First-principles data

| compound | symmetry | case | theory | remark | highest Γ-point phonon frequency [cm-1] | experimental value |
|---|---|---|---|---|---|---|
| ordered W0.5Mo0.5N | P3m1, trigonal | - | PET-OMat-S (machine-learned potential) | without LO-TO splitting | 621 | - |
| geikielite (MgTiO3) | - | - | rigid-ion Morse (force field) | without LO-TO splitting | 797 | highest zone-centre phonon 714 cm⁻¹ (powder, 293 K, Raman spectroscopy) |
| ordered Si1.5Ge0.5C | P3m1, trigonal | - | PET-MAD-S 1.6 (machine-learned potential) | without LO-TO splitting | 801 | - |
| cubic AlP | - | - | PBE | without LO-TO splitting | 427 | zone-centre TO phonon 439 cm⁻¹ (sphalerite, 298 K) |
| Th2SbO2I | P4mm, tetragonal | - | MACE-MPA-0 (machine-learned potential) | without LO-TO splitting | 339 | - |
| CuInTe2 | I-42d, tetragonal | - | PBE+D3 | without LO-TO splitting | 200 | - |
| MnCuP | P-62m, hexagonal | - | MACE-MPA-0 (machine-learned potential) | without LO-TO splitting | 321 | - |
| VCoSi | F-43m, cubic | - | PBEsol | without LO-TO splitting | 372 | - |
| ordered In0.5Ga0.5N | P-4m2, tetragonal | +1.5% uniaxial strain parallel to [001] | PBEsol | without LO-TO splitting | 613 | - |
| Na3Cr3GeO8 | P2/m, monoclinic | - | PET-OMat-S (machine-learned potential) | without LO-TO splitting | 565 | - |
| KLaHf2O6 | P4/mmm, tetragonal | at 6 GPa | PBEsol | without LO-TO splitting | 824 | - |
| ordered Ge0.5Sn0.5C | P-6m2, hexagonal | - | LDA | without LO-TO splitting | 867 | - |
| HgPb3STe3 | Pmm2, orthorhombic | - | PET-OMat-S (machine-learned potential) | without LO-TO splitting | 212 | - |
| rhombohedral Sb | - | biaxial ε_∥ = -1.5%, (0001) plane | PBEsol | without LO-TO splitting | 137 | unstrained Sb (R-3m): highest zone-centre phonon 155.8 cm⁻¹ (single crystal, 7 K, femtosecond pump-probe reflectivity) |
| PTaO4 | Cmmm, orthorhombic | - | PET-OMAD-S (machine-learned potential) | without LO-TO splitting | 767 | - |
| Sr3Ti2HfO9 | P4/mmm, tetragonal | - | MACE-MPA-0 (machine-learned potential) | without LO-TO splitting | 804 | - |
| YGa2 | P6/mmm, hexagonal | +3% uniaxial strain parallel to [0001] | r2SCAN | doubtful: differences from other cells or methods may come from unequal k-meshes, smearings or other settings; without LO-TO splitting | 276 | - |
| ordered Ga0.8Al0.2N | Cm, monoclinic | - | GFN1-xTB (tight binding) | without LO-TO splitting | 514 | - |
| CSi3 | P3m1, trigonal | - | PBEsol | without LO-TO splitting | 705 | - |
| CuHfTiBi3 | Pmm2, orthorhombic | - | PET-OMat-S (machine-learned potential) | without LO-TO splitting | 193 | - |
| LaMn4In8 | I4/mmm, tetragonal | - | PET-OMat-S (machine-learned potential) | without LO-TO splitting | 231 | - |
| IrCu | R-3m, rhombohedral | - | PET-OMAD-S (machine-learned potential) | without LO-TO splitting | 251 | - |
| Ba2TiSnO6 | Fm-3m, cubic | biaxial ε_∥ = +2.25%, (110) plane | PBE | without LO-TO splitting | 680 | - |
| CoCu | P-6m2, hexagonal | - | MEAM (force field) | without LO-TO splitting | 230 | - |